{"compound": "Pb5SSe2Te2", "space_group": "R3m", "method": "DFT-r2SCAN", "E_f [eV/atom]": -0.6}
{"compound": "(11-20) lithium arsenide surface", "space_group": "P6/mmm", "system": "4.5-Å-thick slab", "method": "DFT-PBEsol", "ionization energy [eV]": 3.4}
{"compound": "(11-20) CaZn2Sb2 surface", "space_group": "P-3m1", "system": "4.4-Å-thick slab", "method": "DFT-PBEsol", "theoretical E_gap [eV]": 1.3, "experiment": "bulk CaZn2Sb2 (P-3m1): band gap = 0.26 eV (polycrystal, thermal gap from the Seebeck maximum)"}
{"compound": "(010) LiCaN surface", "space_group": "Pnma", "system": "3.6-Å-thick slab", "method": "DFT-r2SCAN", "ionization energy [eV]": 2.4}
{"compound": "CdZn5S4TeSe", "space_group": "Cm", "method": "MACE-MPA-0+D3(BJ) (machine-learned potential)", "cell volume per atom [A^3/atom]": 22}
{"compound": "Hf2GeSiO8", "space_group": "I-4", "method": "SevenNet-l3i5+D3(BJ) (machine-learned potential)", "E_f [eV/atom]": -2.9}
{"compound": "(10-10) TaCu surface", "space_group": "R-3m", "system": "4.8-Å-thick slab", "method": "DFT-PBEsol", "electron work function [eV]": 4.3}
{"compound": "MgGeN2", "space_group": "R-3m", "system": "Ag substituting for Mg, 1 in 7", "method": "DFT-r2SCAN", "cell spin magnetic moment [Bohr magnetons]": 0.999, "maximum local spin moment [Bohr magnetons]": 0.264}
{"compound": "calcium fluoride", "space_group": "Pnma", "method": "DFT-PBE", "E_f [eV/atom]": -3.9, "experiment": "CaF2 (Fm-3m): formation enthalpy = -1228 kJ/mol (298 K)"}
{"compound": "(100) MnP-type zirconium monotelluride surface", "space_group": "Pnma", "system": "14.8-Å-thick slab", "method": "optB88-vdW", "remark": "doubtful: it includes the strain energy of another functional's geometry", "γ_surf [J m-2]": 1.4}
{"compound": "MgInPO5", "space_group": "P21/c", "method": "DFT-PBEsol", "highest Gamma-point phonon wavenumber of the calculated cell [cm^-1]": 1084}
{"compound": "Zr3C", "space_group": "P6322", "method": "MACE-MPA-0 (machine-learned potential)", "E_f [eV/atom]": -0.4}
{"compound": "(11-20) ordered AlAs0.5Sb0.5 surface", "space_group": "R3m", "system": "6.3-Å-thick slab", "method": "SevenNet-0 (machine-learned potential)", "γ_surf [J m-2]": 0.5}
{"compound": "baddeleyite (zirconium oxide)", "system": "(010) slab, 10.5-Å-thick slab", "method": "DFT (LDA)", "electron affinity χ [eV]": 1.9, "experiment": "ZrO2 (phase not stated): electron affinity = 2.4 eV"}
{"compound": "bcc iron", "method": "DFT-PBEsol", "net magnetization [Bohr magnetons per atom]": 2.1, "experiment": "saturation moment per atom = 2.22 μB (magnetization)"}
{"compound": "In5GaSe3Te2S", "system": "sheet", "method": "WC", "remark": "doubtful", "ionization energy [eV]": 5.5}